| crystal | space group | case | measured | method | remark | result |
|---|---|---|---|---|---|---|
| LaBa$_3$As$_2$ (100) surface | Immm | 9.3 Å film | - | DFT-PBEsol | doubtful | density of states within about 0.2 eV of the Fermi level 0.726 states/eV per atom |
| Cu$_2$MgO$_3$ | Pmmn | - | ordered moment 0.32 μB (for Cu, very low temperature) | DFT-PBEsol | - | density of states within about 0.4 eV of the Fermi level 0.367 states/eV per atom; spin polarisation near the Fermi level 1.02 %; largest spin moment on one atom 0.018 μB |
| CoCuSn2 | P-3m1 | (10-10) surface, 10.3 Å film | - | DFT-r2SCAN | - | density of states within about 0.2 eV of the Fermi level 0.679 states/eV per atom |
| NaSb | P2$_1$/c | - | a = 6.8, b = 6.34, c = 12.48 Å (experimental cell quoted from Crystal Structures 1, on the paper's own axes) | DFT-r2SCAN | - | lattice constant a 6.791 Å; lattice constant b 6.336 Å; lattice constant c 12.48 Å |
| TaW2N3 | P-6m2 | neutral W vacancy, 24-atom cell | - | DFT-PBEsol | - | density of states within about 0.4 eV of the Fermi level 0.249 states/eV per atom |
| pyrite-type SnO2 | Pa-3 | (001) surface, 5.1 Å film | bulk SnO2 (rutile, P42/mnm): band gap 3.7 eV (0 K) | DFT-PBE | - | computed band gap 1.1 eV |
| Fe (001) surface | Fm-3m | 3.4 Å film | - | DFT (LDA) | - | net moment 2.6 μB per atom |
| GaSb-I | - | - | - | WC | - | highest zone-centre vibration of the computed cell 221.3 cm⁻¹ |
| Zr$_4$CN$_3$ | Pm-3m | - | - | DFT-PBE | doubtful: it includes the strain energy of another functional's geometry | energy of mixing from ZrN and ZrC in the Fm-3m structure -35.59 meV/atom |
| Au4Ga2Sn4BiSb | P-42m | - | - | DFT-PBE | doubtful | density of states within about 0.4 eV of the Fermi level 0.489 states/eV per atom |
| Ni$_2$KSe$_2$ (101) surface | I4/mmm | 3.7 Å film | - | DFT-r2SCAN | - | density of states within about 0.2 eV of the Fermi level 0.804 states/eV per atom |
| MnAl12 | Im-3 | (001) surface, 3.7 Å film | - | WC | - | computed band gap 0.0 eV |